With optB88-vdW, we obtain for Ti4S2Se3Te3 [P3m1, no. 156] (remark: doubtful: it includes the strain energy of another functional's geometry) an E_f of -1.0 eV atom⁻¹.
Calculations on Zr3Ge3N8 [Imm2, no. 44] with DFT (PBE) yield a density ρ of 5.724 g/cc, an average nearest-neighbor distance of 1.983 Å, a unit-cell parameter a of 6.011 Å, a unit-cell edge length b of 6.317 Å, a cell length c of 9.223 Å and a Zr-site bond distance averaged over the first neighbor shell of 2.173 Å.
With GFN1-xTB (tight binding), we obtain for W3ReS6Se2 [P3m1, no. 156] (remark: doubtful: it relaxed to a cell whose proportions differ from the given one's by over 8%; without LO-TO splitting) a top zone-centre optical mode of 439 cm^-1.
With PBE+U, we obtain for Mg2Gd3Tl2 [P63/mmc] a volume of 29 Å³ per atom.
Calculations on LiAu [R-3m, no. 166] with PW91 (remark: doubtful: it includes the strain energy of another functional's geometry) yield a total energy with respect to the CsCl structure type of 139.5 meV/atom.
Calculations on ScNbSn4 [F222, no. 22] (+2% (010) biaxial strain) with DFT (PBEsol) yield a largest Sc–ligand distance in the first coordination shell of 3.234 Å and an εzz (z normal to the (010) plane) of -0.678 %.
Calculations on InGaAlP3 [Imm2, no. 44] (+3% (001) biaxial strain) with DFT (PBE) yield a me* of 0.12 m0.
Calculations on layered perovskite Sr2Nb2O7 [Cmc21, no. 36] (-1.5% (100) biaxial strain) with PET-OMAD-S (machine-learned potential) yield an elastic strain energy of 2.971 meV/atom and an average in-plane stress (σxx + σyy)/2 (tensile > 0) of -2.391 GPa.
With DFT (PBE), we obtain for MnPbSTe [R3m] (remark: not the ground state) a magnetic moment per atom of 1.2 μB/atom.
With RPBE, we obtain for B3SbP4 [P-4m2, no. 115] (remark: doubtful: it includes the strain energy of another functional's geometry) an E_f of -0.1 eV atom⁻¹.
Calculations on hcp Ir [P63/mmc, no. 194] with DFT (PBE) yield a density of states within about 0.2 eV of the Fermi energy of 1.163 states/eV per atom, an average Fermi velocity of 5.473 10⁵ m/s, a Voigt–Reuss–Hill shear modulus of 152.2 GPa, a modulus of elasticity (Hill average) of 399.8 GPa, an elastic stiffness c11 of 619.1 GPa and an elastic stiffness c12 of 208.6 GPa. As measured, Ir (Fm-3m) has a shear modulus of 214 GPa and a Young's modulus of 538 GPa (293 K).
Calculations on HfZrV2S8 [P2/m, no. 10] (+6.75% shear deformation between [010] and [100]) with PBE+D3(BJ) yield a magnetic moment per atom of 0.2 μB/atom.
Calculations on ScAlO3 [C2/m, no. 12] (+4.5% (001) biaxial strain) with DFT-LDA yield a calculated energy band gap of 3.8 eV.
With rev-vdW-DF2, we obtain for Ru2IrNiSi8 [P2/m, no. 10] a density of states within about 0.4 eV of the Fermi energy of 0.423 states/eV per atom.
Calculations on omega-phase Ti with DFT (PBEsol) yield a density of states within about 0.2 eV of the Fermi energy of 0.984 states/eV per atom.
With DFT (PBEsol), we obtain for Na2ZnHgBr6 [P4/mmm] (at 4.5 GPa) a density of states within about 0.2 eV of the Fermi energy of 0.059 states/eV per atom.
With DFT-LDA, we obtain for NiSn [Pnma] (-2.25% uniaxial strain along [001]) (remark: without LO-TO splitting) a top zone-centre optical mode of 225 cm^-1.
Calculations on 18R-ZnS [R3m] (started as R3m (form 1)) with PET-OMAD-S (machine-learned potential) yield a volume of 19 Å³ per atom. Experiment gives ZnS (16-layer polytype, P63mc) a volume of 19.78 Å³/atom (diffraction).
Calculations on Ta2NbP3 [P-62c, no. 190] with DFT (PBEsol) yield a density ρ of 8.643 g/cc, an average nearest-neighbor distance of 2.419 Å, a unit-cell parameter a of 6.152 Å, a cell length c of 6.420 Å and a ⟨d⟩ from the P site to its 5 NNs of 2.470 Å.
Calculations on Ti2Ni [Fd-3m] (at 4.5 GPa) with PET-MAD-S 1.6 (machine-learned potential) yield a volume of 14 Å³ per atom. Experimentally, Ti2Ni (Fd-3m) at ambient pressure has a volume of 14.94 Å³/atom (diffraction).
Calculations on KTiOSe [Pmm2, no. 25] (-0.75% (100) biaxial strain) with SCAN yield a magnetic moment per atom of 0.2 μB/atom.
Calculations on ordered PbS0.25Se0.75 [Imma, no. 74] with GFN1-xTB (tight binding) yield a maximum zone-centre vibrational frequency of the computational cell of 227.6 cm^-1 and an energy relative to the ordered P4/mmm structure of -1.880 meV/atom.
Calculations on WTi4C5 [R-3m, no. 166] (+2% (10-10) biaxial strain) with DFT (PBE) yield a calculated energy band gap of 0.0 eV.
With DFT (PBE), we obtain for RbLiSe [F-43m] a volume of 34 Å³ per atom.
With r2SCAN meta-GGA, we obtain for IrRh2Al3 [Cmmm, no. 65] a density of states within about 0.2 eV of the Fermi energy of 0.271 states/eV per atom.
With rev-vdW-DF2, we obtain for cubic GeTe a volume of 27 Å³ per atom. When it is measured, the volume is 26.81 Å³/atom (diffraction).
With r2SCAN meta-GGA, we obtain for Ta2WMoP4 [Pmm2, no. 25] a density of states within about 0.2 eV of the Fermi energy of 0.430 states/eV per atom.
Calculations on Ca2SnTiO6 [P4/mmm] with DFT (PBEsol) yield an E_f of -2.6 eV atom⁻¹.
With DFT (PBEsol), we obtain for BiS2 [C2/m, no. 12] (uniaxial strain ∥ [100]: +1.6%) (remark: doubtful) a direction-averaged hole mass mh (harmonic mean) of 0.307 m0.
Calculations on BaSnO2 [R3m, no. 160] with DFT (PBE) yield a me* of 1.11 m0.
Calculations on Hf2Ti2NbN5 [R3m, no. 160] with SevenNet-0 (machine-learned potential) yield an E_f of -1.6 eV atom⁻¹.
Calculations on Zn2SSe [P3m1] (-0.5% biaxial strain in the (0001) plane) with DFT (PBE) yield a volume of 22 Å³ per atom.